Simulation summary

BEEF-vdW gives HoSeH [P-6m2] (remark: not the ground state) a volume of 17.2 Å³ per atom.
PBEsol gives Sr4Ga6O12S [I-43m] (+1.5% biaxial strain in the (001) plane) a volume of 18.6 Å³ per atom.
SevenNet-0 (machine-learned potential) predicts that CaMgAg3AuIn2 [R-3m] has a volume of 20.9 Å³ per atom.
MACE-MPA-0 (machine-learned potential) predicts that Mg7S5Se2 [R-3m] (-2.4% biaxial strain in the (0001) plane) has a volume of 17.9 Å³ per atom.
HSE06+D3 gives Hf2Pt2S3Se5 [P3m1] a volume of 22.6 Å³ per atom.
Experimentally, NO2 (Im-3) has a volume of 12.94 Å³/atom (100 K, diffraction). r²SCAN+D3(BJ) predicts that alpha-nitrogen(IV) oxide has a volume of 12.2 Å³ per atom.
PBEsol gives double perovskite Cs2NaScCl6 [Fm-3m] a volume of 28.3 Å³ per atom.
r²SCAN+rVV10 gives ZrIr3Ge2Si2 [Pm] a volume of 16.7 Å³ per atom.